Computed values

Q: What does r2SCAN give for a carbon dopant on a nitrogen site (next to 5 Hf and 1 Ti) in Hf2TiN2 (hafnium titanium nitride) [C2/m] (1/12 substitution)?
A: The a-axis length is 10.07 Å, the b is 4.619 Å, the cell length c is 6.169 Å, the ⟨d⟩ from the doped site to its 6 NNs is 2.235 Å and the relative variation of the volume per atom is 0.665 %.

As measured, ZrFe2Zn20 (Fd-3m) has a = 13.941 Å (polycrystal, powder X-ray diffraction).
Q: What does r2SCAN give for ZrFe2Zn20 intermetallic [Fd-3m]?
A: The a-axis length is 13.73 Å, the theoretical density is 7.760 g/cm3, the average nearest-neighbor distance is 2.563 Å and the mean interatomic distance between zirconium and its 16 nearest neighbouring atoms is 3.016 Å.

Q: What does r2SCAN give for Cd substituting for Si (site 5 of 5) in 15R-SiC [R3m] (1 in 35)?
A: The a-axis length is 3.094 Å, the cell length c is 37.93 Å, the ⟨d⟩ from the doped site to its 4 NNs is 2.170 Å and the relative variation of the volume per atom is 1.447 %.

Q: What does PBEsol give for a silver dopant on an iron site in D019 GaFe3 (x_Ag = 8.33%)?
A: The a-axis length is 5.153 Å, the cell length c is 4.159 Å, the ⟨d⟩ from the doped site to its 12 NNs is 2.595 Å and the relative variation of the volume per atom is 3.761 %.

Q: What does r2SCAN give for Au substituting for Rh (site 1 of 3) in Zr3MoRh2 [P-3m1] (1 in 12)?
A: The a-axis length is 4.668 Å, the cell length c is 11.40 Å, the ⟨d⟩ from the doped site to its 8 NNs is 2.902 Å and the relative variation of the volume per atom is 0.721 %.

Q: What does PBEsol give for Pd4Ni5 [I4/mmm]?
A: The a-axis length is 7.754 Å, the cell length c is 3.705 Å, the theoretical density is 10.72 g/cm3, the average nearest-neighbor distance is 2.492 Å and the shortest interatomic contact is 2.490 Å.

When PbTe (Fm-3m) is measured, a = 6.461 Å (single crystal, undoped).
Q: What does r2SCAN give for rock-salt PbTe [Fm-3m]?
A: The a-axis length is 6.535 Å.

Q: What does r2SCAN give for a germanium dopant on a silicon site in CrB-type yttrium monosilicide [Cmcm] (1/16 substitution)?
A: The a-axis length is 4.289 Å, the b is 10.57 Å, the cell length c is 3.846 Å, the ⟨d⟩ from the doped site to its 2 NNs is 2.571 Å and the relative variation of the volume per atom is 0.285 %.

Task: estimate the r2SCAN result for Br substituting for O in cubic ReO3 [Pm-3m] (1 in 24).
Answer: a-axis length 3.746 Å, ⟨d⟩ from the doped site to its 2 NNs 2.418 Å and relative variation of the volume per atom -0.042 %

In the lab, CrGa2S4 (spinel, Fd-3m) shows a density of 4.31 g/cm³ (X-ray density).
Q: What does rVV10 give for CrGa2S4 (chromium gallium sulfide) [P-3m1]?
A: The a-axis length is 3.722 Å, the cell length c is 12.15 Å, the theoretical density is 3.643 g/cm3, the average nearest-neighbor distance is 2.352 Å and the average spacing between neighboring layers is 12.15 Å.

Q: What does r2SCAN give for SrCa2Mg2Ga2 [R-3m]?
A: The a-axis length is 4.871 Å, the cell length c is 29.01 Å, the theoretical density is 2.974 g/cm3, the average nearest-neighbor distance is 3.018 Å and the shortest interatomic contact is 2.820 Å.

Q: What does r2SCAN give for Fe substituting for Pd in ScPtPdNi [Pmmm] (1 in 8)?
A: The a-axis length is 3.815 Å, the b is 3.939 Å, the cell length c is 3.901 Å, the ⟨d⟩ from the doped site to its 12 NNs is 2.720 Å and the relative variation of the volume per atom is -0.288 %.

Q: What does r2SCAN give for In substituting for Zn in Cs2MnZnF6 [Fm-3m] (1 in 4)?
A: The a-axis length is 8.642 Å, the ⟨d⟩ from the doped site to its 6 NNs is 2.306 Å and the relative variation of the volume per atom is 3.795 %.

Task: estimate the PBEsol result for a calcium dopant on a manganese site in manganese distannide (MnSn2) [I4/mcm] (x_Ca = 12.5%).
Answer: a-axis length 6.632 Å, cell length c 5.484 Å, ⟨d⟩ from the doped site to its 10 NNs 3.000 Å and relative variation of the volume per atom 7.166 %

Q: What does PBEsol give for RbTlIn2I4 (rubidium thallium indium iodide) [P2/m]?
A: The a-axis length is 8.519 Å, the b is 4.914 Å, the cell length c is 8.524 Å, the theoretical density is 5.067 g/cm3, the average nearest-neighbor distance is 3.442 Å and the angle β between the conventional lattice vectors a and c is 109.4 degrees.

Task: estimate the r2SCAN result for a germanium dopant on a gallium site in Sr3Ga2P4 (strontium gallium phosphide) [C2/c] (1/8 substitution).
Answer: a-axis length 13.21 Å, b 10.27 Å, cell length c 6.643 Å, ⟨d⟩ from the doped site to its 4 NNs 2.449 Å and relative variation of the volume per atom 0.292 %

Q: What does r2SCAN give for Ca4Cu intermetallic [P-1]?
A: The a-axis length is 6.335 Å, the b is 7.511 Å and the cell length c is 8.528 Å.

Task: estimate the r2SCAN+rVV10 result for Sn2Zr2S3Se5 [P3m1].
Answer: a-axis length 3.753 Å and cell length c 24.36 Å

Q: What does r2SCAN give for a zinc dopant on an aluminum site (site 4 of 6) in Al3AsSb2 [Pm] (1/12 substitution)?
A: The a-axis length is 7.353 Å, the b is 4.235 Å, the cell length c is 10.42 Å, the ⟨d⟩ from the doped site to its 4 NNs is 2.568 Å and the relative variation of the volume per atom is -0.426 %.

Q: What does r2SCAN give for Mg5RhCu4 intermetallic [P4/mmm]?
A: The a-axis length is 3.120 Å and the cell length c is 15.53 Å.

Task: estimate the PBEsol result for an indium dopant on a tin site (site 1 of 4) in Sn4GeSi3 [R3m] (1/16 substitution).
Answer: a-axis length 4.192 Å, cell length c 42.63 Å, ⟨d⟩ from the doped site to its 4 NNs 2.726 Å and relative variation of the volume per atom -0.302 %

Task: estimate the HSE06 result for Cu substituting for Zn in a sheet of SnZnS2 (1 in 8).
Answer: a-axis length 3.825 Å, b 10.31 Å, distance between the outermost atomic planes 3.146 Å, ⟨d⟩ from the doped site to its 4 NNs 2.401 Å and areal strain based on area per atom -0.216 %

Q: What does r2SCAN give for a tungsten dopant on a niobium site (next to 2 Au and 12 Nb) in Nb3Au2 intermetallic [I4/mmm] (x_W = 6.67%)?
A: The a-axis length is 3.389 Å, the cell length c is 15.31 Å, the ⟨d⟩ from the doped site to its 14 NNs is 3.016 Å and the relative variation of the volume per atom is -0.592 %.

Task: estimate the r2SCAN result for a palladium dopant on an aluminum site in aluminum diboride (AlB2) [P6/mmm] (1/24 substitution).
Answer: a-axis length 2.999 Å, cell length c 3.272 Å, ⟨d⟩ from the doped site to its 12 NNs 2.436 Å and relative variation of the volume per atom 0.470 %